Simulation summary

With r2SCAN, we obtain for Ba2CuO2F2 [I4/mmm] (at 4 GPa) a cell volume per atom of 15.3 A^3/atom. Calculations on Mg2GeO4 [I-42d] (-3% biaxial strain in the (001) plane) with rigid-ion Morse (force field) yield a cell volume per atom of 12.1 A^3/atom. Experiment gives unstrained Mg2GeO4 (Fd-3m) a volume of 10.01 Å³/atom (diffraction). Calculations on Mn4Co8SnPb3 [Pm-3m] with MACE-MPA-0 (machine-learned potential) yield a cell volume per atom of 14.2 A^3/atom. With PBEsol, we obtain for Mg4RhPd2Ag [R-3m] (+3% biaxial strain in the (11-20) plane) a cell volume per atom of 16.3 A^3/atom. Calculations on BaIr2Tl5 [Immm] (at 3 GPa) with r2SCAN yield a cell volume per atom of 25.0 A^3/atom. Calculations on AlBiS [Cmc21] with MACE-MPA-0 (machine-learned potential) yield a cell volume per atom of 28.0 A^3/atom. Calculations on Cs2NbI6 [Fm-3m] (-2.4% biaxial strain in the (110) plane) with r2SCAN yield a cell volume per atom of 42.7 A^3/atom. Calculations on Mg2Co10As3P [C2] with r2SCAN (remark: doubtful: it relaxed to a cell whose proportions differ from the given one's by over 8%) yield a cell volume per atom of 12.7 A^3/atom. With r2SCAN, we obtain for Ga2AlB2As5 [P1] a cell volume per atom of 18.9 A^3/atom. Calculations on GeS2 [P42/nmc] with rVV10 yield a cell volume per atom of 22.7 A^3/atom. As measured, GeS2 (I-42d) has a volume of 22.88 Å³/atom (diffraction). With r2SCAN, we obtain for Pd6SbTe2 [I4mm] a cell volume per atom of 19.2 A^3/atom. Calculations on half-Heusler DyNiSb with PBEsol yield a cell volume per atom of 20.6 A^3/atom. In experiments on DyNiSb (F-43m), the volume is 20.92 Å³/atom (diffraction). Calculations on SrAu2Ga2 [P4/nmm] with LDA yield a cell volume per atom of 20.4 A^3/atom. Calculations on D022 TaPd3 with mBEEF yield a cell volume per atom of 14.9 A^3/atom. Experimentally, it has a volume of 15.01 Å³/atom (diffraction). Calculations on Zr3Pd4In2 [P-3m1] with HSE06 yield a cell volume per atom of 18.3 A^3/atom. Calculations on NpSi2 [C2/c] (+4.5% biaxial strain in the (001) plane) with MACE-MPA-0 (machine-learned potential) yield a cell volume per atom of 19.3 A^3/atom. Calculations on KAu2AsO4 [I222] with MACE-MPA-0 (machine-learned potential) yield a cell volume per atom of 18.8 A^3/atom. With PET-OMat-S (machine-learned potential), we obtain for Ag2AuCu5 [Amm2] (at 10 GPa) a cell volume per atom of 13.2 A^3/atom. With PET-OMat-S (machine-learned potential), we obtain for MnO [Cm] (at 6 GPa) (remark: doubtful: it relaxed to a cell whose proportions differ from the given one's by over 8%) a cell volume per atom of 13.6 A^3/atom. As measured, MnO (Fm-3m) at ambient pressure has a volume of 11.02 Å³/atom (diffraction). Calculations on Bi2Sn3As6 [R3m] with r2SCAN yield a cell volume per atom of 25.5 A^3/atom. Calculations on Ti5Mo4 [P-3m1] with PET-OMat-S (machine-learned potential) yield a cell volume per atom of 16.2 A^3/atom. Calculations on orthorhombic OsB2 [Pmmn] with PBEsol yield a cell volume per atom of 9.1 A^3/atom. Experiment gives it a volume of 9.18 Å³/atom (diffraction). Calculations on Ni2AgS4 [P2/m] with PET-OMAD-S (machine-learned potential) yield a cell volume per atom of 16.5 A^3/atom. Calculations on Hf3Fe [P4/mmm] with MS0 yield a cell volume per atom of 18.4 A^3/atom. Calculations on TiWS3Se [R3m] with HSE06+D3(BJ) yield a cell volume per atom of 17.8 A^3/atom. Calculations on AgGaTe2 [Amm2] (-1.6% uniaxial strain along [010]) with PET-MAD-S 1.6 (machine-learned potential) yield a cell volume per atom of 31.2 A^3/atom. In experiments on unstrained AgGaTe2 (I-42d), the volume is 29.51 Å³/atom (diffraction). With r2SCAN, we obtain for Ti2Si5C5Sn2 [R3m] a cell volume per atom of 14.5 A^3/atom. With PET-OMat-S (machine-learned potential), we obtain for In2AlGaP2As2 [P1] a cell volume per atom of 25.0 A^3/atom. Calculations on Ta4Re [I4/m] (at 10 GPa) with PBEsol yield a cell volume per atom of 16.3 A^3/atom. With SevenNet-l3i5 (machine-learned potential), we obtain for FeCoMnNi [P2/m] (remark: not the ground state) a cell volume per atom of 11.1 A^3/atom. Calculations on CBr3F [Pnma] (at 6 GPa) with HSE06+D3 yield a cell volume per atom of 20.3 A^3/atom. With SevenNet-l3i5 (machine-learned potential), we obtain for cristobalite-type PNO [I212121] a cell volume per atom of 12.9 A^3/atom.